Task: estimate the DFT (PBE) result for Cs6RbPdTe2 (space group P1).
Answer: energy of formation -0.58 eV/atom

Task: estimate the r2SCAN meta-GGA result for Ba2CrOsO6 (space group Fm-3m).
Answer: net moment 0.00 μB/atom

Q: What does r²SCAN+U+rVV10 give for Fe2OCl4 (space group C2/m)?
A: The net moment is 0.00 μB/atom.

Task: estimate the r2SCAN meta-GGA result for SrNi3P3 (space group Pm-3n).
Answer: theoretical band gap 0.00 eV

Task: estimate the r²SCAN+rVV10 result for BaZrN2 (space group P4/nmm).
Answer: energy of formation -1.60 eV/atom

Task: estimate the r²SCAN+rVV10 result for FeOCl·2H2O (space group Cmc21).
Answer: volume 10.3 Å³/atom

Q: What does r2SCAN meta-GGA give for Ba2HfSnO6 (space group Fm-3m)?
A: The volume is 14.3 Å³/atom.

Q: What does r2SCAN meta-GGA give for LiRuB (space group Fddd)?
A: The shear modulus is 38 GPa and the Young's modulus is 105 GPa.

Q: What does DFT (PBE) give for lithium hexafluoroplumbate (space group P-31m)?
A: The net moment is 0.00 μB/atom.

Task: estimate the r2SCAN meta-GGA result for platinum dialuminide (space group Pnma).
Answer: energy of formation -0.86 eV/atom
Measurements on PtAl2 (Fm-3m) find a formation enthalpy of -252 kJ/mol, or -0.8706 eV/atom (quoted from the de Boer and Pretorius compilations).

Task: estimate the r2SCAN meta-GGA result for antiperovskite Mn3AgN.
Answer: largest atomic moment 3.30 μB, magnetisation 1.96 T, size of the spin polarisation at Fermi level 19 % and lead of parallel spins over the best other order 12.1 meV per magnetic atom
In experiments on it, the ordered moment is 3.1 μB (powder, for Mn, 4.2 K, neutron diffraction).

Task: estimate the r²SCAN+rVV10 result for Na2MgSnSe4 (space group P2/c).
Answer: density 4.54 g/cm³, energy above competing phases -10 meV/atom and cohesive energy 3.38 eV/atom